First-principles data

Q: What does HSE06 give for a neutral Cl-site vacancy in ordered Ba2AsCl0.5I0.5 (space group P2/m) (supercell of 32 atoms) (remark: doubtful: a hybrid seldom loses a moment, so this one has probably kept a false state from its start)?
A: The computed widest gap in the density of states around E_F is 1.330 eV, the computed E_LUMO − E_HOMO is 0.000 eV, the total spin magnetic moment of the cell is 0.000 μB and the highest spin moment of any atom is 0.000 μB.

Q: What does PBEsol give for Ag6Pd2Pt (space group C2/m)?
A: The formation energy per atom is -0.02 eV/atom.

Task: estimate the PBEsol result for ordered Hf0.5Ti0.5Nb2Ga3 (space group C2/m).
Answer: formation energy per atom -0.36 eV/atom

Task: estimate the PET-OMat-S (machine-learned potential) result for AgNiZr4 (space group P4/mcc).
Answer: formation energy per atom -0.16 eV/atom

Task: estimate the MACE-MPA-0 (machine-learned potential) result for InZr4GeN2 (space group P-6m2).
Answer: incompressibility 146 GPa

Task: estimate the PBEsol result for a (110) slab of ZnAu3Y4 (space group P4/mmm) (t_film = 12.6 Å).
Answer: computed band-gap energy 0.00 eV

Task: estimate the HISS result for a (101) slab of Ti2Sr3O6 (space group I4/mmm) (t_film = 11.5 Å).
Answer: vacuum work function 1.91 eV

Q: What does HSE06 give for Fe2LaCaO6 (space group R32)?
A: The density of electronic states g(E) within roughly 0.4 eV on either side of the Fermi level is 0.089 states/eV per atom, the spin polarization around the Fermi energy is 100 % and the highest spin moment of any atom is 3.911 μB.

Q: What does HSEsol give for a (110) slab of Pt5Co3 (space group P4/mmm) (t_film = 5.7 Å) (remark: doubtful: it includes the strain energy of another functional's geometry)?
A: The specific surface energy is 2.32 J/m2.

Task: estimate the PET-OMat-S (machine-learned potential) result for Cr2Fe5 (space group I4/mmm) (remark: without LO-TO splitting).
Answer: highest Γ-point phonon frequency 299 cm^-1

Q: What does r2SCAN-L give for RuCr2 (space group Fd-3m)?
A: The density of electronic states g(E) within roughly 0.4 eV on either side of the Fermi level is 0.861 states/eV per atom.

Q: What does vdW-DF-C09 give for neutral antisite Y on the Al sublattice (5-fold site) in Al6Y (space group P4/nbm) (supercell of 28 atoms)?
A: The density of electronic states g(E) within roughly 0.4 eV on either side of the Fermi level is 0.393 states/eV per atom.

Q: What does PET-OMAD-S+D3(BJ) (machine-learned potential) give for ordered Cd0.2Hg0.8Te (space group I-4m2)?
A: The formation energy per atom is -0.09 eV/atom.

Task: estimate the PBEsol result for Sr2RhGa (space group R3m).
Answer: density of electronic states g(E) within roughly 0.4 eV on either side of the Fermi level 0.771 states/eV per atom

Q: What does HISS give for a (010) slab of dirhodium trisulfide (Rh2S3) (space group Pbcn) (t_film = 6.0 Å)?
A: The computed band-gap energy is 0.78 eV.
Measurements on bulk Rh2S3 (Pbcn) find a band gap of 0.8 eV (300 K, thermal activation).

Q: What does r²SCAN give for a Te-for-Se substitution (next to 4 Zn) in ordered Cd0.125Zn0.875S0.75Se0.25 (space group P1) (1 out of 4)?
A: The unit-cell parameter a is 3.913 angstrom, the unit cell dimension b is 6.812 angstrom, the lattice parameter c is 13.40 angstrom, the average of the 4 shortest interatomic distances from the doping site is 2.564 angstrom and the ΔV/V (per-atom volumes) is 1.577 %.

Q: What does mBEEF give for neutral antisite Ni on the Ti sublattice (next to 4 Co, 2 Ni and 5 Si) in NiCoTi2Si2 (space group Pmc2_1) (supercell of 24 atoms) (remark: doubtful: the average over energy may be far from the value at the Fermi level itself, and can even change the other way)?
A: The density of electronic states g(E) within roughly 0.4 eV on either side of the Fermi level is 0.709 states/eV per atom.

Q: What does r2SCAN+rVV10+SOC give for PbPdTh (space group F-43m)?
A: The computed E_LUMO − E_HOMO is 0.095 eV.

Q: What does PBEsol give for a Sb-for-As substitution (site 2 of 2) in Y8GeAs4S3 (space group R-3m) (1 out of 8)?
A: The density of electronic states g(E) within roughly 0.4 eV on either side of the Fermi level is 0.249 states/eV per atom.

Task: estimate the r²SCAN result for neutral antisite Sc on the Ga sublattice in Al2GaSc3N6 (space group P-3m1) (48-atom cell, μ_i = μ_i(pure element)).
Answer: formation energy E_f -3.62 eV

Task: estimate the HSE06 result for ZnCa3PS2Cl (space group Immm).
Answer: computed band-gap energy 1.24 eV

Task: estimate the HSE06 result for a neutral Ca-on-Ga antisite (site 2 of 3) in Ca2Cu3ZnGa4 (space group P-4m2) (30-atom cell).
Answer: density of electronic states g(E) within roughly 0.4 eV on either side of the Fermi level 0.337 states/eV per atom

Task: estimate the HSE06 result for a Mo-for-vanadium substitution (site 1 of 2) in VSb2Se4 (space group P-1) (1 out of 4) (remark: doubtful: it includes the strain energy of another functional's geometry).
Answer: ΔE_sub 3.09 eV

Q: What does mBEEF give for the (100) surface of Au3Ag (space group I4/mmm) (6.1 Å film)?
A: The density of electronic states g(E) within roughly 0.2 eV on either side of the Fermi level is 0.251 states/eV per atom.

Q: What does mBEEF give for a neutral Nb-site vacancy in SnNbK2O6 (space group Fm-3m) (supercell of 40 atoms)?
A: The density of electronic states g(E) within roughly 0.4 eV on either side of the Fermi level is 0.847 states/eV per atom.

Q: What does BEEF-vdW give for a (100) slab of VCdO3 (space group Pnma) (t_film = 7.1 Å) (remark: doubtful: it includes the strain energy of another functional's geometry)?
A: The specific surface energy is 0.68 J/m2.

Task: estimate the r2SCAN+rVV10 result for a Mg-for-In substitution (site 2 of 5) in GaIn5P3As3 (space group Pm) (1 out of 10).
Answer: ΔE_sub 0.11 eV

Q: What does vdW-DF2 give for a (11-20) film of SrIrNiZn (about 8 Å thick, with Co for the outermost Ir)?
A: The computed band-gap energy is 0.00 eV.

Q: What does HSE06 give for a (101) slab of CuMo4Nb5 (space group P4/mmm) (t_film = 9.4 Å)?
A: The vacuum work function is 3.53 eV.

Q: What does B1WC give for a Sn-for-Zn substitution in zinc-blende ZnTe (1 out of 16)?
A: The computed widest gap in the density of states around E_F is 1.405 eV and the computed E_LUMO − E_HOMO is 1.405 eV.
Experiment gives undoped ZnTe (F-43m) a band gap of 2.26 eV.

Q: What does PET-OMat-S (machine-learned potential) give for the (001) surface of Mn4CuS8 (space group F-43m) (13.8 Å film) (remark: not the ground state)?
A: The specific surface energy is 0.35 J/m2.

Task: estimate the PET-OMat-S (machine-learned potential) result for ordered In0.25Al0.75Sb0.25As0.75 (space group P1).
Answer: formation energy per atom -0.32 eV/atom